First-principles data

With GLLB-SC, we obtain for SiO2 (P6422) a calculated smallest direct gap of 9.748 eV. Measurements on SiO2 (P42/mnm) find an optical gap of 8.75 eV (single crystal, 290 K, optical absorption threshold).